Computed values

Task: estimate the DFT (PBEsol) result for LiMgH3 (space group R3c) (remark: without LO-TO splitting).
Answer: highest zone-center phonon frequency 1374 cm-1

Task: estimate the DFT-LDA result for hafnium tungstate (space group C2/m).
Answer: calculated smallest direct gap 3.517 eV

Q: What does rVV10 give for Cu2SnCl6 (space group R3) (+1.5% biaxial strain in the (0001) plane)?
A: The energy relative to the unstrained cell is 1.834 meV/atom and the mean in-plane stress, positive in tension is 0.801 GPa.

Task: estimate the PBEsol+D3 result for potassium selenide (space group Fdd2).
Answer: volume 33.5 Å³/atom
In the lab, K2Se (Fm-3m) shows a volume of 37.69 Å³/atom (diffraction).

Task: estimate the r2SCAN+D3(BJ)-ATM result for AgCuCdSnSeS3 (space group P1) (-1.5% biaxial strain in the (010) plane).
Answer: energy relative to the unstrained cell 2.321 meV/atom and mean in-plane stress, positive in tension -1.063 GPa

Task: estimate the HSE06 hybrid DFT result for GeSiS4 (space group I-4).
Answer: calculated smallest direct gap 3.894 eV

Task: estimate the PET-OMAD-S (machine-learned potential) result for CaLiSn (space group I4/mmm) (remark: without LO-TO splitting).
Answer: highest zone-center phonon frequency 418 cm-1

Task: estimate the HSE06 hybrid DFT result for SrNiBr6 (space group R-3m) (remark: doubtful: it relaxed to a cell whose proportions differ from the given one's by over 8%).
Answer: volume 34.7 Å³/atom